Sn4As3 (space group No. 166) by PBEsol => a 4.082 Å, length of lattice vector c 35.89 Å, density ρ 6.729 g/cm³, mean nearest-neighbor separation 2.802 Å [expt.: a = 4.09, c = 36.06 Å (laitakarite type)]
Zr4C3N (space group No. 166), (0001) plane strained biaxially by -2.25% by WC => density of electronic states g(E) within roughly 0.2 eV on either side of the Fermi level 0.187 states/eV per atom
RhCo3 (space group No. 65) by MACE-MPA-0 (machine-learned potential) => arithmetic mean of the Voigt and Reuss shear moduli 105.0 GPa, isotropic Young's modulus in the Voigt–Reuss–Hill (VRH) scheme 269.7 GPa
SnZnO2 (space group No. 156) by PBE => calculated bandgap 0.41 eV
Hf3S5Te, atomically thin sheet by HSE06@PBE (remark: doubtful) => E_vac − E_VBM 5.38 eV
Ge2SiC2 (space group No. 160) by revPBE => calculated bandgap 0.00 eV
1T-platinum diselenide (space group No. 164) by LDA+SOC => density of electronic states g(E) within roughly 0.2 eV on either side of the Fermi level 0.230 states/eV per atom, average Fermi velocity 3.466 10⁵ m/s
GaBPSb (space group No. 160) by PBEsol => density of electronic states g(E) within roughly 0.2 eV on either side of the Fermi level 0.319 states/eV per atom, average Fermi velocity 10.19 10⁵ m/s
lithium tantalate (LiTaO3) (space group No. 15), (100) plane strained biaxially by -1% by PBE => atomic volume 12.2 Å³/atom [expt.: unstrained LiTaO3 (R3c): volume = 10.57 Å³/atom (293 K, diffraction)]
beryllium selenate (BeSeO4) (space group No. 82) by PBEsol => CBM effective mass 0.77 m_e
Hf3ZrO8 (space group P-4m2) by GW (G₀W₀@PBEsol) => calculated bandgap 6.06 eV
TaNbW2Si8 (space group No. 35), Cmm2 configuration, 25% heteroatomic pairs by PBEsol => heat of formation -0.49 eV per atom
calcium iodide (CaI2) (space group No. 58) by GW (G₀W₀@PBE) => calculated bandgap 5.51 eV [expt.: CaI2 (P-3m1): band gap = 6.0 eV]
magnesium metasilicate (MgSiO3) (space group No. 44), initial space group Imm2 by PBE+D3 => calculated lowest direct bandgap 4.240 eV [expt.: MgSiO3 (enstatite, Pbca): band gap = 8.8 eV (300 K, normal-incidence specular reflectance)]
InAlPAs (space group Pmm2) by PET-MAD-S 1.6 (machine-learned potential) => heat of formation -0.51 eV per atom
tungsten disulphide (WS2) (space group No. 194), (0001) plane strained biaxially by +0.5% by PBE+D3(BJ) => low-frequency dielectric constant 11.7
Cu3Se2 (space group No. 113), (001) plane strained biaxially by +1.5% by PBE => density of electronic states g(E) within roughly 0.2 eV on either side of the Fermi level 0.839 states/eV per atom
Mn2Ir4HgGe (space group No. 166), (0001) plane strained biaxially by +1.5% by PBE => a 4.444 Å, length of lattice vector c 21.39 Å, density ρ 15.69 g/cm³, mean nearest-neighbor separation 2.575 Å, shortest center-to-vertex distance in the Mn coordination polyhedron 2.607 Å, distance from manganese to the furthest atom in its first coordination sphere 3.167 Å
theta-aluminum oxide by HSEsol => calculated lowest direct bandgap 6.485 eV [expt.: Al2O3 (alpha (corundum), R-3c): optical gap = 8.7 eV (optical absorption)]
CdZnO2 (space group No. 160), at the lattice parameters of MgZnO2 by MACE-MPA-0 (machine-learned potential) (remark: without LO-TO splitting) => highest-frequency Γ mode without LO–TO splitting 653 1/cm
kagome iron germanide, FM state by WC => density of electronic states g(E) within roughly 0.4 eV on either side of the Fermi level 0.840 states/eV per atom, DOS spin polarization near EF -49.24 %, largest single-site spin moment (m_max) 1.414 μ_B [expt.: FeGe (P6/mmm): ordered moment = 1.7 μB (for Fe, roughly)]
MnZnO2 (space group No. 141) by PBE => density ρ 5.880 g/cm³, mean nearest-neighbor separation 2.175 Å, a 4.403 Å, length of lattice vector c 8.876 Å, mean bond length between the Zn site and its 6 nearest neighbours 2.190 Å
Zr3MoN4 (space group No. 65), at a pressure of 6 GPa by LDA => density of electronic states g(E) within roughly 0.2 eV on either side of the Fermi level 0.311 states/eV per atom
Cu3Au-type PdCu3 by PBEsol (remark: without LO-TO splitting) => highest-frequency Γ mode without LO–TO splitting 252 1/cm